Calculated properties

When CoPtNiSi3 in Pmm2 (-2.4% uniaxial strain along [100]) is calculated with MVS, the density of states within about 0.2 eV of the Fermi energy is 0.528 states/eV per atom. We ran PBEsol+SOC on L12 uranium trialuminide (uniaxial strain ε = +2.25% along [001]) (remark: not the ground state) and found that its calculated VBM–CBM gap is 0.00 eV. Experimentally, unstrained UAl3 (Pm-3m) has a band gap of 0 eV (a metal, no gap). We ran AM05 on NiCo₄Ge₂ in R-3m, No. 166 (+1.5% biaxial strain parallel to (0001)) and found that its density of states within about 0.2 eV of the Fermi energy is 1.127 states/eV per atom, its spin polarization near EF is -37.38 % and its largest atomic spin magnetic moment is 0.571 μB. We ran HSEsol on Zr₂RuGe₂ in P4/mbm, No. 127 (uniaxial strain ε = -1% along [110]) and found that its calculated VBM–CBM gap is 0.00 eV. When SrS in Pm-3m (at 1.5 GPa) is calculated with DFT (PBEsol), the V/N is 22.8 Å^3/atom. Measurements on SrS (Fm-3m) at ambient pressure find a volume of 27.26 Å³/atom (diffraction). We ran HSE06 hybrid DFT on barium zirconate (BaZrO₃) in I4/mcm, No. 140 (shear strain of +6.75% between the [100] and [001] directions) and found that its strong-absorption onset (α = 10 μm⁻¹) is 5.366 eV, its reflectance (589 nm) is 13.34 %, its n at 589 nm is 2.151, its optical extinction coefficient at a wavelength of 589 nm is 0.000, its n at 193 nm is 2.787 and its optical extinction coefficient at a wavelength of 193 nm is 0.602. We ran DFT (PBEsol) on beta-cobalt pyrophosphate (magnetic configuration: parallel) and found that its V/N is 10.6 Å^3/atom. In the lab, Co2P2O7 (C2/m) shows a volume of 11.36 Å³/atom (298 K, diffraction). We ran r2SCAN+rVV10 on Hf₂FePtSb₂ in I-42d, No. 122 (+1.2% biaxial strain parallel to (001)) (remark: doubtful) and found that its hole effective mass mh* harmonically averaged over directions is 0.412 m0. When Fe3Se4 in C2/m (-1% uniaxial strain along [100]) is calculated with LAK, the density of states within about 0.2 eV of the Fermi energy is 0.444 states/eV per atom, the spin polarization near EF is -9.04 % and the largest atomic spin magnetic moment is 2.364 μB. When unstrained Fe3Se4 (monoclinic Cr3S4 type, C2/m) is measured, the ordered moment is 2.89 μB (powder, for Fe, 4.2 K, neutron diffraction). We ran vdW-DF2 on ZrNi2Cd3 in P6/mmm (on the lattice of ZrNi2Zn3) and found that its magnetic moment per atom is 0.00 μ_B/atom. When Al₃As₂Sb in P-3m1, No. 164 is calculated with LDA (VWN), the density of states within about 0.2 eV of the Fermi energy is 0.332 states/eV per atom. We ran B3LYP on Ba3Hf2S7 in I4/mmm (+3.6% shear strain between [110] and [001]) and found that its calculated direct gap Eg,dir is 2.162 eV.